First-principles data

L10 FeNi (P4/mmm), -2.4% uniaxial strain along [001] by EAM (force field) => volume 10.3 Å³/atom [observed: unstrained FeNi (P4/mmm): volume = 11.49 Å³/atom (diffraction)]
ordered LuW0.5Mo0.5 (P4mm) by PET-MAD-S 1.6 (machine-learned potential) => volume 21.4 Å³/atom
Hf2TiS5Se (P3m1) by r2SCAN+D3(BJ) => volume 21.6 Å³/atom
Al2B3N3As2 (R3m) by r2SCAN+rVV10 => volume 11.0 Å³/atom
intermetallic PdAuIn (I4mm), -1.5% uniaxial strain along [001] by r²SCAN => volume 17.7 Å³/atom
C5H10N2Te2 (C2/c), at 2 GPa by r2SCAN+D3(BJ) => volume 9.5 Å³/atom
Ca2ScBiO6 (Fm-3m) by LDA => volume 13.3 Å³/atom
MgGeAs2 (I-42d) by r²SCAN => volume 24.6 Å³/atom
vanadium tungsten selenide VW2Se6 (P-31m) by LDA => volume 19.2 Å³/atom
indium titanium fluoride In2TiF6 (P-3m1), +2.4% uniaxial strain along [1-100] by WC => volume 15.6 Å³/atom
Zn8S3O2SeTe2 (Pmm2) by GGA-PBEsol => volume 19.5 Å³/atom
LaCuO3 (R-3c) by GGA-PBEsol => volume 11.3 Å³/atom [observed: volume = 11.54 Å³/atom (diffraction)]